DFT results

LDA run on beta-GaSe (remark: without LO-TO splitting) finished: highest optical phonon frequency at Γ = 317 1/cm [observed: highest zone-centre phonon 306.4 cm⁻¹ (hexagonal layered (beta), single crystal, Raman scattering)]
MACE-MPA-0 (machine-learned potential) run on GeHf2O8Sn [Immm], external pressure of 2.5 GPa (remark: without LO-TO splitting) finished: highest optical phonon frequency at Γ = 766 1/cm
PBEsol run on γ-AlH3, -1% axial strain in the [100] direction (remark: without LO-TO splitting) finished: highest optical phonon frequency at Γ = 2058 1/cm
PBEsol run on tetragonal PbTiO3 [P4mm], on the lattice of BaTiO3 (remark: without LO-TO splitting) finished: highest optical phonon frequency at Γ = 625 1/cm [observed: unstrained PbTiO3 (tetragonal perovskite, P4mm): highest zone-centre phonon 626.8 cm⁻¹ (ceramic, 300 K, unpolarised Raman)]
PBEsol run on niccolite (AsNi), biaxial ε∥ = -2%, (0001) plane (remark: without LO-TO splitting) finished: highest optical phonon frequency at Γ = 273 1/cm
PBEsol run on BrLi [P6_3mc], constrained to the LiCl lattice (remark: without LO-TO splitting) finished: highest optical phonon frequency at Γ = 419 1/cm [observed: BrLi (Fm-3m): highest zone-centre phonon 170 cm⁻¹ (film, far-infrared transmission)]
PBE run on Ag2Se [Fm-3m], biaxial ε∥ = -1.2%, (001) plane (remark: without LO-TO splitting) finished: highest optical phonon frequency at Γ = 72 1/cm
GFN1-xTB (tight binding) run on wurtzite CuCl [P63mc], +1% biaxial strain in the (0001) plane, other dimensions held (remark: without LO-TO splitting) finished: highest optical phonon frequency at Γ = 248 1/cm [observed: unstrained CuCl (F-43m): highest zone-centre phonon 166 cm⁻¹ (4.2 K, inelastic neutron scattering)]
rVV10 run on Ge2SeTe [Pmc2_1], biaxial ε∥ = +1.2%, (001) plane (remark: without LO-TO splitting) finished: highest optical phonon frequency at Γ = 197 1/cm
PBEsol run on HfSnO4 [Cmmm] (remark: without LO-TO splitting) finished: highest optical phonon frequency at Γ = 762 1/cm
PBEsol run on CdHg3Se4 [P-43m], biaxial ε∥ = -0.5%, (001) plane (remark: without LO-TO splitting) finished: highest optical phonon frequency at Γ = 179 1/cm
Tersoff (force field) run on GeSi3 [R3m], at 4 GPa (remark: without LO-TO splitting) finished: highest optical phonon frequency at Γ = 547 1/cm [observed: Si0.75Ge0.25 (diamond-type random alloy, Fd-3m): highest zone-centre phonon 502 cm⁻¹ (film, 300 K, Raman scattering)]
PBEsol run on As4BaCaMg4 [P2/m], biaxial ε∥ = -2.4%, (001) plane (remark: without LO-TO splitting) finished: highest optical phonon frequency at Γ = 312 1/cm
PBE run on Al2AsSb [R3m], +2% biaxial strain in the (11-20) plane (remark: without LO-TO splitting) finished: highest optical phonon frequency at Γ = 332 1/cm
PET-MAD-S 1.6 (machine-learned potential) run on HgPbS2 [P4/mmm] (remark: without LO-TO splitting) finished: highest optical phonon frequency at Γ = 171 1/cm
vdW-DF-cx run on coloradoite (HgTe) (remark: without LO-TO splitting) finished: highest optical phonon frequency at Γ = 108 1/cm [observed: HgTe (zinc blende, F-43m): highest zone-centre phonon 116 cm⁻¹ (film, 1.5 K, resonant Raman scattering)]
non-SCC DFTB (tight binding) run on w-BN [P63mc], -3% biaxial strain in the (10-10) plane (remark: without LO-TO splitting) finished: highest optical phonon frequency at Γ = 1042 1/cm [observed: unstrained BN (hexagonal, P63/mmc): highest zone-centre phonon 1370 cm⁻¹ (Lorentz oscillator parameters from literature infrared data)]
SevenNet-0 (machine-learned potential) run on Cu3TeS3Cl [R3m], -1.6% biaxial strain in the (0001) plane (remark: without LO-TO splitting) finished: highest optical phonon frequency at Γ = 325 1/cm [observed: unstrained Cu3TeS3Cl (R3m): highest zone-centre phonon 359 cm⁻¹ (powder, Raman)]
PET-OMat-S (machine-learned potential) run on S2SeTe3Zn6 [P31m] (remark: without LO-TO splitting) finished: highest optical phonon frequency at Γ = 278 1/cm
PBE run on F4InNa [R-3m] (remark: doubtful; without LO-TO splitting) finished: highest optical phonon frequency at Γ = 454 1/cm
PBEsol run on α-Sc (remark: without LO-TO splitting) finished: highest optical phonon frequency at Γ = 236 1/cm [observed: highest zone-centre phonon 230.5 cm⁻¹ (inelastic neutron scattering)]
MACE-MPA-0+D3(BJ) (machine-learned potential) run on GeO6TiY2 [R32] (remark: without LO-TO splitting) finished: highest optical phonon frequency at Γ = 653 1/cm
r2SCAN run on Si5C3 [P-43m] (remark: without LO-TO splitting) finished: highest optical phonon frequency at Γ = 688 1/cm
PBE+D3(BJ) run on GeSiC2 [P-6m2], +1% uniaxial strain along [0001] (remark: without LO-TO splitting) finished: highest optical phonon frequency at Γ = 920 1/cm
r2SCAN run on α-quartz O2Si [P3_221] (remark: without LO-TO splitting) finished: highest optical phonon frequency at Γ = 1164 1/cm [observed: highest zone-centre phonon 1157 cm⁻¹ (1.5 K, infrared reflectivity fit)]
PBEsol run on HfNiSi [F-43m] (remark: without LO-TO splitting) finished: highest optical phonon frequency at Γ = 310 1/cm
PBE+D3(BJ) run on MoSe4Ta [P-6m2], biaxial ε∥ = +1%, (0001) plane (remark: without LO-TO splitting) finished: highest optical phonon frequency at Γ = 330 1/cm
LDA run on hexagonal GaP (remark: without LO-TO splitting) finished: highest optical phonon frequency at Γ = 376 1/cm [observed: GaP (F-43m): highest zone-centre phonon 364.2 cm⁻¹ (far-infrared ellipsometry)]
LDA run on Hf3O8Zr [P-42m], biaxial ε∥ = -3.6%, (001) plane (remark: without LO-TO splitting) finished: highest optical phonon frequency at Γ = 790 1/cm
LDA run on cubic CdTe, -4.5% axial strain in the [111] direction (remark: without LO-TO splitting) finished: highest optical phonon frequency at Γ = 159 1/cm [observed: unstrained CdTe (F-43m): highest zone-centre phonon 141 cm⁻¹ (Raman scattering)]
PET-OMat-S (machine-learned potential) run on B8CrMn [P2/m] (remark: without LO-TO splitting) finished: highest optical phonon frequency at Γ = 928 1/cm
PET-OMAD-S+D3(BJ) (machine-learned potential) run on AgCl4In [C2/m], biaxial ε∥ = +1.5%, (100) plane (remark: without LO-TO splitting) finished: highest optical phonon frequency at Γ = 290 1/cm